Experiment gives SrSe (Fm-3m) a volume of 30.23 Å³/atom (diffraction). rocksalt strontium selenide was studied in SCAN, where its volume per atom equals 30.8 Å3/atom.
Within DFT (PBE), K4ClF3 (Pm-3m) is found to have a volume per atom of 23.9 Å3/atom.
Within DFT (PBEsol), CuAu-ordered GaAlN2 (P-4m2) is found to have an electron band mass of 0.25 m0.
Within PBEsol on HSE06 bands+SOC, β-beryllium oxide (shear strain of +0.75% between the [100] and [001] directions) is found to have a spherically averaged electron mobility μ_n (300 K) of 456.7 cm²/(V s).
Ta3HfC4 (I4/mmm) was studied in PET-OMAD-S (machine-learned potential), where its bulk modulus equals 290 GPa.
Within DFT (PBEsol), rock-salt ScAs (Fm-3m) (-2.4% biaxial strain in the (001) plane) is found to have a DOS within ~0.2 eV of E_F of 0.137 states/eV per atom, a ħω_p (directional average) of 3.323 eV, a free-carrier plasma energy in the ab plane of 3.376 eV, an intraband plasma frequency ω_p (E ∥ c) of 3.215 eV, a bulk resistivity × MFP, directional mean of 34.25 10⁻¹⁶ Ω m² and a basal-plane ρλ of 33.24 10⁻¹⁶ Ω m².
antifluorite lithium selenide was studied in HSE06@PBE, where its theoretical band gap equals 3.78 eV.
Within DFT (PBEsol), YAlN2 (#156) (ε_biax = -1% in the (0001) plane) is found to have an a of 3.425 angstrom, a lattice constant c of 5.497 angstrom, a mass per unit volume of 4.279 g/cm^3, a mean nearest-neighbour distance of 1.974 angstrom, a min. Y–1NN distance of 2.136 angstrom and a maximum first-shell bond length around yttrium of 2.327 angstrom.
CaSi2Ge2 (#164) was studied in MACE-MPA-0 (machine-learned potential), where its formation energy per atom equals -0.09 eV per atom.
TaRuGe (P4/nmm) was studied in DFT (PBE), where its formation energy per atom equals -0.29 eV per atom.
Experimentally, unstrained Be (P63/mmc) has a volume of 8.11 Å³/atom (diffraction). Within MACE-MPA-0 (machine-learned potential), beryllium (#194) (ε_biax = -1.5% in the (10-10) plane) is found to have a volume per atom of 7.6 Å3/atom.
zincblende cadmium selenide (#216) was studied in MACE-MPA-0 (machine-learned potential), where its relative energy vs. the wurtzite polymorph equals 3.14 meV atom⁻¹.
hcp potassium was studied in WC (remark: doubtful: it includes the strain energy of another functional's geometry), where its structural energy difference ΔE relative to the bcc phase equals 2.04 meV atom⁻¹.
Experimentally, PtMg (P213) has a formation enthalpy of -157 kJ/mol (give or take 0.022, at 298 K, by solution calorimetry). PtMg (#198) was studied in PET-OMAD-S (machine-learned potential), where its formation energy per atom equals -0.65 eV per atom.
Experiment gives unstrained CaS (NaCl structure, Fm-3m) a smallest direct gap of 5.34 eV (2 K, at X). Within GLLB-SC, rock-salt CaS (Fm-3m) (+2.4% uniaxial strain along [001]) is found to have a theoretical direct gap E_g,dir of 5.342 eV.
When PbTe (Fm-3m) is measured, a = 6.44 Å (300 K) and the density is 8.2459 g/cm³ (altaite, 298 K, X-ray). Within DFT (PBEsol), rock-salt PbTe (Fm-3m) is found to have an a of 6.442 angstrom, a mass per unit volume of 8.318 g/cm^3, a mean nearest-neighbour distance of 3.221 angstrom and an average distance from Te to its 6 nearest neighbors of 3.221 angstrom.
delafossite copper aluminum oxide (#166) (ε_biax = +1% in the (0001) plane) was studied in rigid-ion Morse (force field), where its strain energy equals 2.317 meV atom⁻¹ and its mean in-plane stress σ_∥ (positive = tensile) equals 3.701 GPa.
hcp Mg (P63/mmc) was studied in r2SCAN+D4, where its DOS within ~0.4 eV of E_F equals 0.366 states/eV per atom.
Within PBEsol on HSE06 bands+SOC, rock-salt CaTe (Fm-3m) (at 1.5 GPa) is found to have a spherically averaged electron mobility μ_n (300 K) of 113.9 cm²/(V s) and a one-third of the trace of the hole mobility tensor at 300 K of 94.20 cm²/(V s).
Experimentally, Al (Fm-3m) has a longitudinal speed of sound of 6320 m/s (acoustic wave velocities), a transverse speed of sound of 3.04 km/s (approximate) and a Debye temperature of 398 K (calorimetric, fitted to heat capacity curve). Al (Fm-3m) was studied in PET-OMAD-S (machine-learned potential), where its longitudinal acoustic velocity (polycrystalline average) equals 6.884 km/s, its aggregate shear-wave velocity V_S equals 3.668 km/s and its Θ_D (elastic) equals 482.4 K.
Hg2S (Pn-3m) was studied in optB88-vdW, where its volume per atom equals 38.2 Å3/atom.
Experimentally, SnS2 (CdI2 type, P-3m1) at ambient pressure has a = 3.649, c = 5.902 Å (single crystal, X-ray diffraction). Experimentally, SnS2 (hexagonal, P-3m1) at ambient pressure has a density of 4.5 g/cm³. 2H-tin disulfide (#164) (under 4.5 GPa pressure) was studied in PBE+D3(BJ), where its a equals 3.618 angstrom, its lattice constant c equals 5.379 angstrom, its mass per unit volume equals 4.977 g/cm^3, its mean nearest-neighbour distance equals 2.557 angstrom, its min. Sn–1NN distance equals 2.557 angstrom and its maximum first-shell bond length around tin equals 2.557 angstrom.
Within r2SCAN meta-GGA, Zr2VCN2 (#156) is found to have a theoretical band gap of 0.00 eV.
InI (Cmcm) (at 4 GPa) was studied in PBE0, where its theoretical direct gap E_g,dir equals 1.527 eV.
zinc oxide (#216) was studied in PBE+U, where its relative energy vs. the wurtzite polymorph equals 8.15 meV atom⁻¹.
Within rSCAN, half-Heusler TiNiGe (#216) (remark: without LO-TO splitting) is found to have a highest optical phonon frequency at Γ of 288 1/cm.
When CdF2 (Fm-3m) at ambient pressure is measured, the smallest direct gap is 8.7 eV. Within PBE+SOC, cubic cadmium fluoride (under 5 GPa pressure) is found to have a theoretical direct gap E_g,dir of 3.584 eV.
Within DFT (PBEsol), hexagonal close-packed lutetium (ε_biax = +3% in the (0001) plane) (remark: without LO-TO splitting) is found to have a highest optical phonon frequency at Γ of 130 1/cm.
In the lab, unstrained B (β-rhombohedral, R-3m) shows a hole mass of 1.8 m_e. Within vdW-DF2, alpha-boron (-3% (0001) biaxial strain, out-of-plane dimension fixed) is found to have a hole conductivity effective mass (directional harmonic mean) of 0.268 m0.
wurtzite aluminum nitride was studied in mBJ, where its electron band mass equals 0.34 m0.
Within PET-OMAD-S (machine-learned potential), Ti2NbRu3 (#123) (remark: without LO-TO splitting) is found to have a highest optical phonon frequency at Γ of 338 1/cm.
In the lab, BN (c-BN, F-43m) at ambient pressure shows a bulk modulus of 377 GPa. BN (F-43m) (at 6 GPa) was studied in DFT (PBEsol), where its bulk modulus equals 407 GPa.